rutile CrO2, neutral O vacancy (V_O), periodic cell with 24 atoms by DFT (PBE) -> DOS within ~0.4 eV of EF 0.353 states/eV per atom, spin polarisation in the vicinity of the Fermi level 98.49 %, cell spin magnetic moment 18 μB, largest local magnetic moment (spin contribution) 2.373 μB
(010)-oriented Ni2GeSi surface in #11, 5.1 Å thick film by PET-OMat-S (machine-learned potential) -> surface energy 1.46 J m⁻²
W3MoS6Te2 in Pm by PET-OMat-S+D3(BJ) (machine-learned potential) -> cell volume per atom 19.5 Å^3/atom
AlInGa4As6 in #8 by SevenNet-0+D3(BJ) (machine-learned potential) -> cell volume per atom 23.7 Å^3/atom
Ca3NbO4 in Pm-3m by DFT (PBEsol) -> unit-cell parameter a 4.626 Å, density 4.648 g/cm^3, mean nearest-neighbour distance 2.313 Å, mean bond length at the Ca site for 6-fold coordination 2.313 Å
Al2TaNbO8 in #8 by DFT (PBE) (remark: doubtful) -> average electron effective mass 2.83 mₑ
ZrSi2 in #63 by DFT-LDA (remark: doubtful: it includes the strain energy of another functional's geometry) -> enthalpy of formation -0.75 eV atom⁻¹ [expt.: formation enthalpy = -159.4 kJ/mol, or -0.5507 eV/atom (orthorhombic, 298 K)]
La2FeAlO6 in #148, Si substitutional on Al (Si_Al), 1 in every 4 substituted by DFT (PBEsol) (remark: doubtful) -> energy of substitution 0.37 eV
Sn2SSe3 in #11, ultrathin sheet, 1-layer by PBE0@PBE -> calculated E_gap 2.22 eV
(11-20)-oriented AlBNP surface in #156, 11.1 Å thick film by DFT (PBEsol) (remark: doubtful: it includes the strain energy of another functional's geometry) -> surface energy 1.42 J m⁻²
(001)-oriented CuAl4 surface in #71, 7.0 Å thick film by DFT (r2SCAN) -> vacuum work function 4.13 eV
(110)-oriented Ba2S3 surface in #109, 4.3 Å thick film by DFT (PBE) -> E_vac − E_CBM 2.47 eV
CV2, (10-10)-oriented film, about 10 Å thick, with tungsten in place of the outermost vanadium by DFT (PBEsol) -> mean nearest-neighbour distance 2.010 Å, geometric thickness (center to center of the outermost atoms) 8.739 Å, dNN between a substituted site and the rest of the film 2.012 Å
KNb4O5F in #123, B substitutional on O (B_O) (4-fold site), x_B = 10% by DFT (r2SCAN) -> DOS within ~0.4 eV of EF 0.297 states/eV per atom
Hf7TiC5 in #8 by revTPSS (remark: doubtful: it includes the strain energy of another functional's geometry) -> enthalpy of formation -0.90 eV atom⁻¹
CrPS4 in #12 by LDA+U -> largest local magnetic moment (spin contribution) 3.154 μB [expt.: ordered moment = 2.8 μB (for Cr, give or take 0.1, at 3 K, by neutron diffraction, on a powder)]
(001)-oriented WMo2Si6 surface in #21, 6.6 Å thick film by DFT (PBE) -> mean nearest-neighbour distance 2.538 Å, film thickness measured between the outermost atomic centers 4.506 Å, closest atom–atom distance 2.453 Å
delafossite CuInO2 in #166, Si substitutional on In (Si_In), 1 in every 7 substituted by r2SCAN+rVV10 -> energy of substitution -1.18 eV
MnFe2Co2Ni7 in #10 by DFT (r2SCAN) -> calculated E_gap 0.00 eV
CdGeSn4S3Se3 in #10 by DFT (PBEsol) -> cell volume per atom 23.5 Å^3/atom
ZrPtS2Se2 in Pm, sheet, 1 layer by PBE0@PBE -> calculated min. direct gap 2.490 eV
MgZnSe2 in P3m1, (11-20) surface, 8.2 Å film by DFT-LDA -> ionization potential (IP) 6.24 eV
(010)-oriented InGa4P3As2 surface in #8, 7.9 Å thick film by DFT (PBEsol) -> calculated E_gap 1.05 eV
CdI2-type HfS2, ultrathin sheet, thickness of 3 layers by DFT (r2SCAN) -> hole conductivity effective mass (directional harmonic mean) 0.312 mₑ